Computed values

compound & space group & system & expt. & theory & remark & result \\
\hline
Ti$_{2}$SnGeO$_{8}$ & Immm, #71 & - & - & DFT-r2SCAN & - & bulk modulus 226 GPa \\
Al$_{3}$InGa$_{2}$N$_{6}$ & P1, #1 & - & - & DFT (LDA) & - & volume 11 Å³ per atom \\
TaWCo$_{6}$ & P$\bar{6}$m2, #187 & Ni on the Co site (NiCo) (site 2 of 2), with 16.7% nickel & - & r2SCAN+rVV10 & - & density of states within about 0.4 eV of the Fermi level 0.612 states/eV per atom; spin polarisation near the Fermi level -10.17 %; net spin moment of the cell 3.084 μB; largest spin moment on one atom 0.896 μB \\
PtNiSi & I$\bar{4}$m2, #119 & - & - & PW91 & doubtful: it includes the strain energy of another functional's geometry & formation energy -0.6 eV per atom \\
B20 manganese monosilicide & P2$_{1}$3, #198 & - & volume 11.82 Å³/atom (diffraction) & DFT-PBEsol & - & volume 11 Å³ per atom \\
Ca$_{2}$InN & Cmcm, #63 & - & - & PET-OMat-S (machine-learned potential) & - & formation energy -0.7 eV per atom \\
In$_{5}$GaPAs$_{5}$ & P3m1, #156 & Ge on the As site (GeAs) (site 2 of 5), 1-in-15 replacement & - & DFT-PBEsol & - & substitution energy 1.1 eV \\
Si2Se3S & Cm & - & - & PBE+D3(BJ) & - & volume 26 Å³ per atom \\
Al$_{2}$CTe(11$\bar{2}$0) & R3m, #160 & slab thickness = 9.1 Å & - & DFT-PBEsol & - & electron affinity 4.0 eV \\
TiTaSi$_{4}$ & C2/m, #12 & - & - & PET-OMAD-S (machine-learned potential) & - & formation energy -0.5 eV per atom \\
Cu2InGaO4 & P-3m1 & neutral O interstitial, 32-atom cell & - & DFT-PBEsol & - & largest shift of a host atom 0.273 Å \\
TiWGe$_{2}$Si$_{2}$ & C2, #5 & - & - & MACE-MPA-0 (machine-learned potential) & - & shear modulus (Hill average) 116.3 GPa; Young's modulus (Hill average) 285.6 GPa; Poisson's ratio (Hill average) 0.228; longitudinal speed of sound in a polycrystal 6.337 km/s; transverse speed of sound in a polycrystal 3.763 km/s; elastic Debye temperature 507.7 K \\
1T-Nb2CS2 & P-3m1 & - & Nb2CS2 (MXene): band gap 0 eV (a metal, no gap) & rSCAN & - & theoretical band gap 0.0 eV \\
Li$_{2}$ClF(110) & P4/mmm, #123 & slab thickness = 11.9 Å & - & r2SCAN+D3(BJ) & doubtful: it includes the strain energy of another functional's geometry & surface energy 0.1 J/m² \\
Ta$_{2}$BP(11$\bar{2}$0) & R$\bar{3}$m, #166 & slab thickness = 8.3 Å & - & revPBE & doubtful: it includes the strain energy of another functional's geometry & surface energy 2.4 J/m² \\
fcc aluminum & - & - & - & PBE+D3(BJ) & - & density of states within about 0.4 eV of the Fermi level 0.424 states/eV per atom \\
delafossite PdCoO$_{2}$(11$\bar{2}$0) & R$\bar{3}$m, #166 & slab thickness = 8.6 Å & - & CHGNet 0.3.0 (machine-learned potential) & - & surface energy 0.6 J/m² \\
auricupride (AuCu$_{3}$) & - & (111) face, slab thickness = 10.7 Å & - & DFT-PBE & - & work function 4.5 eV \\
WMoC2S2 & Cm & - & - & DFT (LDA) & - & formation energy 0.3 eV per atom \\
NbMoN$_{2}$ & P$\bar{6}$m2, #187 & neutral Mo-site vacancy (VMo), periodic cell with 36 atoms & - & DFT-PBE & - & mean outward shift of the defect site's first shell of neighbours 0.103 Å; largest shift of a host atom 0.114 Å \\
cubic cadmium telluride(110) & - & slab thickness = 11.7 Å & CdTe (zinc blende, F-43m): electron affinity 4.28 eV (300 K) & r2SCAN+D4 & - & electron affinity 3.8 eV \\
SnGeSSe & Pm, #6 & - & - & rVV10 & doubtful & mean electron effective mass 0.42 electron masses \\
face-centered cubic copper & - & - & - & PBE+D3(BJ) & doubtful & density of states within about 0.4 eV of the Fermi level 0.296 states/eV per atom \\
KO$_{4}$Br & I4$_{1}$/a, #88 & Na on the K site (NaK), 1-in-4 replacement & - & DFT-PBEsol & - & lattice constant a 5.440 Å; lattice constant c 12.90 Å; mean distance from the doped site to its 8 nearest neighbours 2.745 Å; change in volume per atom -3.502 % \\
CuSi$_{2}$P$_{3}$(11$\bar{2}$0) & P3m1, #156 & slab thickness = 7.5 Å & - & PBE+D4 & doubtful: it includes the strain energy of another functional's geometry & surface energy 0.8 J/m² \\
dhcp silver & - & neutral single vacancy (VAg) (site 2 of 2), periodic cell with 36 atoms & - & DFT-PBEsol & doubtful & density of states within about 0.4 eV of the Fermi level 0.295 states/eV per atom \\
PdSn4 & Ccce & - & formation enthalpy -135 kJ/mol & PET-OMat-S (machine-learned potential) & - & formation energy -0.2 eV per atom \\
PZT 50/50 & P4mm, #99 & In on the Pb site (InPb), 1-in-6 replacement & - & DFT-HSE06 & - & theoretical widest gap near the Fermi level 1.436 eV; theoretical gap between filled and empty levels 1.436 eV; net spin moment of the cell 1 μB; largest spin moment on one atom 0.175 μB \\
In$_{4}$SbAs$_{2}$P & P$\bar{4}$2m, #111 & - & - & DFT-PBE & doubtful & elastic Debye temperature 218.9 K \\
BiSb$_{3}$Se$_{2}$Te$_{4}$ & Pm, #6 & - & - & DFT-PBE & - & volume 34 Å³ per atom \\
hexagonal close-packed lutetium(11$\bar{2}$0) & - & slab thickness = 10.4 Å & - & DFT-r2SCAN & - & density of states within about 0.2 eV of the Fermi level 1.709 states/eV per atom \\
TiNbCuAl$_{5}$ & P4/mmm, #123 & Ta on the Nb site (TaNb), 1-in-4 replacement & - & PET-OMat-S (machine-learned potential) & - & substitution energy 0.3 eV \\